At the DFT-r2SCAN level, Sc2HfTe4 in Cmmm shows a unit cell dimension a of 8.387 Å, a b lattice parameter of 11.55 Å, a lattice parameter c of 4.062 Å, a crystallographic density Dx of 6.574 g/cm3 and a mean distance to the closest neighbouring atom of 2.901 Å. At the DFT-r2SCAN level, Nb4B2SnGe in P-6m2 shows a unit cell dimension a of 3.313 Å, a lattice parameter c of 13.19 Å, a crystallographic density Dx of 7.741 g/cm3 and a mean distance to the closest neighbouring atom of 2.409 Å. According to DFT-r2SCAN, Mg2ZnO3 in Pmmm, #47 has a unit cell dimension a of 2.990 Å, a b lattice parameter of 4.221 Å, a lattice parameter c of 8.963 Å, a crystallographic density Dx of 4.756 g/cm3 and a mean distance to the closest neighbouring atom of 2.104 Å. According to DFT-r2SCAN, MgTlBiCl6 in P312, #149 (biaxial ε∥ = +1.2%, (11-20) plane) has a unit cell dimension a of 6.871 Å, a lattice parameter c of 7.027 Å, a crystallographic density Dx of 3.806 g/cm3, a mean distance to the closest neighbouring atom of 2.625 Å, a smallest first-neighbour distance of bismuth of 2.721 Å and a longest Bi–X distance (X = first-shell neighbor) of 2.734 Å. At the DFT-r2SCAN level, In2AlBAs4 in Amm2 (+2.25% biaxial strain in the (001) plane) shows a unit cell dimension a of 4.080 Å, a b lattice parameter of 8.155 Å, a lattice parameter c of 11.31 Å, a crystallographic density Dx of 5.003 g/cm3, a mean distance to the closest neighbouring atom of 2.349 Å and a smallest first-neighbour distance of boron of 2.160 Å. At the DFT-r2SCAN level, SrSb3 in C2/m, #12 shows a unit cell dimension a of 13.07 Å, a b lattice parameter of 8.755 Å, a lattice parameter c of 5.186 Å, a crystallographic density Dx of 5.496 g/cm3, a mean distance to the closest neighbouring atom of 2.976 Å and an angle β between the conventional lattice vectors a and c of 112.7 deg. According to rVV10, ZrW2O8 in C2/m (remark: doubtful) has a unit cell dimension a of 10.38 Å and a lattice parameter c of 5.691 Å. At the DFT-r2SCAN level, Cs2MgH4 in I4/mmm, #139 shows a unit cell dimension a of 4.293 Å, a lattice parameter c of 14.85 Å, a crystallographic density Dx of 3.571 g/cm3 and a mean distance to the closest neighbouring atom of 2.313 Å. In the lab, Cs2MgH4 (I4/mmm) shows a = 4.326, c = 14.76 Å (X-ray and neutron powder diffraction at ambient conditions).